Computed values

Formula	Space group	System	Theory	Remark	Result	measured
gamma-InSe	-	freestanding sheet, 2-layer-thick film	LDA	-	ionisation energy 5.86 eV	-
α-quartz GeO2	P3121	-	PBEsol	-	a 4.987 angstrom; c 5.719 angstrom	a = 4.987, c = 5.652 Å (alpha-quartz type, 300 K, diffraction)
brucite H2MgO2	-	neutral H vacancy (VH), simulation box of 45 atoms	r²SCAN+rVV10	-	calculated max. energy gap near EF 3.870 eV; calculated highest occupied to lowest unoccupied eigenvalue gap 1.391 eV	-
monoclinic Ni2Cu3Al5	Cm	(010) surface, slab thickness = 6.0 Å	r²SCAN	-	calculated band gap Eg 0.00 eV	-
rock-salt MgO	-	-	LDA	-	calculated band gap Eg 4.44 eV	band gap = 7.67 eV (ground-state structure, not zinc-blende)
monoclinic RuCo5	C2/m	(100) surface, slab thickness = 12.2 Å	r²SCAN	-	WF 5.11 eV	-
HgZnSSe	R3m	(11-20) surface, 8.1 Å film	MACE-MPA-0 (machine-learned potential)	-	γ_surf 0.22 J m-2	-
rhombohedral ordered Sn0.5Ge0.25Si0.25	R3m	Sb substitutional on Ge (SbGe), with 14.3% antimony	LDA	-	electronic DOS in a window of about ±0.4 eV centered on the Fermi energy 0.236 states/eV per atom	-
orthorhombic Cd3F2BrCl3	Fmm2	-	PBEsol	-	volume per atom 27.4 Å^3/atom	-
Zn2SeTe	P3m1	-	Stillinger-Weber (force field)	-	G_VRH 32.72 GPa; Hill-averaged Young's modulus 86.14 GPa; elastic modulus C11 132.3 GPa; elastic modulus C12 63.27 GPa; elastic modulus C13 49.14 GPa; elastic modulus C33 118.8 GPa	-
monoclinic CdTaVO6	Cm	(010) surface, slab thickness = 5.5 Å	PBE	-	ionisation energy 7.26 eV	-
stannite Cu2ZnSnS4	-	Ga substitutional on Zn (GaZn), on 1 of 4 sublattice sites	LDA	-	calculated highest occupied to lowest unoccupied eigenvalue gap 0.000 eV	-
moganite (SiO2)	-	(001) surface, slab thickness = 10.3 Å	PBEsol	-	electron affinity χ 4.79 eV	SiO2 (phase not stated): electron affinity = 0.9 eV
monoclinic ordered In0.5Ga0.5Te	Pm	neutral Te on the In site (TeIn) (site 1 of 3), 24-atom cell, μi = μi(pure element)	rev-vdW-DF2	doubtful: it includes the strain energy of another functional's geometry	energy of formation 1.02 eV	-
monoclinic Sc2GaPO7	Cm	-	LDA	-	average distance between Ga and its 5 nearest neighbours 1.934 angstrom; average distance between Sc and its 5 nearest neighbours 2.069 angstrom	-
trigonal ordered WS0.5SeTe0.5	P3m1	neutral Te on the Se site (TeSe) (site 1 of 2), 24-atom cell, μi = μi(pure element)	rev-vdW-DF2	-	energy of formation 0.83 eV	-